Simulation summary

r2SCAN0 run on pyrochlore Nd2Sn2O7 finished: enthalpy of formation = -2.82 eV atom⁻¹ [experiment: formation enthalpy = -3061 kJ/mol, or -2.884 eV/atom (drop solution calorimetry with the oxides' enthalpies)]
HSE06 run on Cu2ZrSe3 in C2/m finished: computed band gap E_g = 0.99 eV
HSE06, as a correction to r2SCAN+rVV10 run on AgIn3Sb2Te2 in Fmm2, (010) surface, against: water finished: IP (HSE06) = 4.94 eV, electron affinity χ calculated with HSE06 = 4.32 eV
RPBE run on ZrTa2N(001) surface in P4/nmm finished: ΔE_H (RPBE) = 0.29 eV, ΔE_Cl (RPBE) = -1.56 eV, ΔE_H* − ΔE_Cl* (RPBE) = 1.84 eV